First-principles data

Mg₄As₂O₉ in P3̄, no. 147, at 8 gigapascals by r2SCAN => electron band mass 0.41 m_e
antifluorite lithium selenide by PBEsol => electron band mass 0.37 m_e
27R-silicon carbide, biaxial ε∥ = +1%, (0001) plane by GFN1-xTB (tight binding) => electron band mass 0.58 m_e; vs experiment: unstrained SiC (α, P63mc): electron mass 0.62 m_e (weighted average over directions)
bismuth oxyselenide (Bi₂O₂Se) in I4/mmm, no. 139, at 1.5 gigapascals by LDA => electron band mass 0.15 m_e; vs experiment: Bi2O2Se (tetragonal anti-ThCr2Si2 type, I4/mmm) at ambient pressure: electron mass 0.17 m_e (single crystal, in the basal plane, Shubnikov-de Haas)
potassium tetrafluoroaluminate (KAlF₄) in I4̄m2, no. 119 by r2SCAN => electron band mass 0.58 m_e
K2TaSbO6 in P4/mmm, +2% uniaxial strain along [110] by rSCAN => electron band mass 0.25 m_e
SnSi₆C₇ in R3m, no. 160, -2.25% strain applied along the [0001] axis by PBEsol => electron band mass 0.39 m_e
CsAgO in I4/mmm, no. 139 by PBEsol => electron band mass 0.39 m_e